{"compound": "orthorhombic tridymite (SiO2)", "space_group": "C2221", "method": "DFT-PBE", "lattice constant a [Å]": 5.042, "lattice parameter b [Å]": 8.898, "c [Å]": 8.397, "crystallographic density Dx [g/cm³]": 2.119, "avg. NN distance rNN [Å]": 1.620, "smallest interatomic separation [Å]": 1.616, "experimental value": "a = 5.034, b = 8.755, c = 8.212 Å (diffraction, on the paper's own axes), density 2.26 g/cm³ (α-tridymite)"}
{"compound": "ferroelectric LiNbO3", "space_group": "R3c", "system": "Co substituting for Li, 1 in 8", "method": "DFT-PBEsol", "lattice constant a [Å]": 5.111, "c [Å]": 13.90, "average distance from the impurity site to the 6 nearest atoms [Å]": 2.106, "relative variation of the volume per atom [%]": -0.365}
{"compound": "wurtzite GaAs", "method": "DFT-PBEsol", "lattice constant a [Å]": 4.011, "c [Å]": 6.607, "crystallographic density Dx [g/cm³]": 5.219, "avg. NN distance rNN [Å]": 2.461, "smallest interatomic separation [Å]": 2.461, "experimental value": "a = 3.989, c = 6.564 Å (powder); GaAs (zincblende, F-43m): density 5.31 g/cm³ (300 K)"}
{"compound": "ordered Mg0.75Cd0.25O", "space_group": "#123", "system": "Al on the Mg site (Al_{Mg}) (site 2 of 2), 1-in-12 doping, with -2% equibiaxial strain parallel to (001)", "method": "DFT-PBEsol", "lattice constant a [Å]": 4.308, "c [Å]": 4.619, "average distance from the impurity site to the 6 nearest atoms [Å]": 2.064, "relative variation of the volume per atom [%]": 3.344}
{"compound": "Sr2CaTeO6", "space_group": "P21/c", "system": "N substituting for O (site 3 of 3), 4.17% N", "method": "DFT-PBEsol", "lattice constant a [Å]": 5.792, "lattice parameter b [Å]": 5.872, "c [Å]": 10.05, "mean dopant–nearest-neighbour distance [Å]": 1.979, "relative variation of the volume per atom [%]": 0.591}
{"compound": "AlInO3", "space_group": "#161", "method": "DFT-PBEsol", "lattice constant a [Å]": 5.150, "c [Å]": 13.34, "crystallographic density Dx [g/cm³]": 6.172, "avg. NN distance rNN [Å]": 1.935, "average distance d_avg from In to the 6 nearest atoms [Å]": 2.195}
{"compound": "Nb", "method": "DFT-PBEsol", "lattice constant a [Å]": 3.272, "experimental value": "a = 3.29 Å (bcc, 298 K)"}
{"compound": "GeSi7", "space_group": "R3m", "system": "under +1% of biaxial strain in the (0001) plane ({111} on the underlying cubic axes)", "method": "DFT (LDA)", "lattice constant a [Å]": 3.884, "c [Å]": 37.44}
{"compound": "K3Na3B2S6", "space_group": "P-1", "system": "Sb substituting for S (site 2 of 3), 1 in 12", "method": "DFT-PBEsol", "lattice constant a [Å]": 6.849, "lattice parameter b [Å]": 7.165, "c [Å]": 8.792, "mean dopant–nearest-neighbour distance [Å]": 2.216, "relative variation of the volume per atom [%]": 5.650}
{"compound": "Au2Ge", "space_group": "#141", "method": "DFT-r2SCAN", "remark": "doubtful: the k-mesh, or the interpolation on it, may be too coarse", "lattice constant a [Å]": 5.575, "c [Å]": 7.585, "avg. NN distance rNN [Å]": 2.879}
{"compound": "ordered MoS1.5Se0.5", "space_group": "#31", "method": "PBE+D3(BJ)", "lattice constant a [Å]": 3.180, "lattice parameter b [Å]": 5.503, "c [Å]": 12.27, "crystallographic density Dx [g/cm³]": 5.680, "avg. NN distance rNN [Å]": 2.419, "mean layer spacing [Å]": 6.132}
{"compound": "IrMn", "space_group": "#123", "method": "DFT (LDA)", "lattice constant a [Å]": 2.596, "c [Å]": 3.584, "crystallographic density Dx [g/cm³]": 16.98, "avg. NN distance rNN [Å]": 2.566, "smallest interatomic separation [Å]": 2.566, "experimental value": "a = 2.726, c = 3.643 Å (diffraction)"}